* Sn₃TeS₃Se₂ (space group Cm): rVV10 volume 26 Å³/atom
* GaY₂La (space group P4/mmm): PBEsol min. optical phonon freq. at Γ (imag. as negative) 75.02 1/cm
* CrMo2Si (space group Ama2): HSE12s+SOC average DOS within approximately ±0.4 eV of the Fermi level 0.425 states/eV per atom, energy of mixing ΔE_mix (reference states: Mo₃Si and Cr₃Si, both in space group Pm-3n) 53.32 meV per atom
* AlCu₂Ti (space group P4/mmm): LDA volume 13 Å³/atom; vs measured: AlCu2Ti (Fm-3m): volume = 13.66 Å³/atom (diffraction)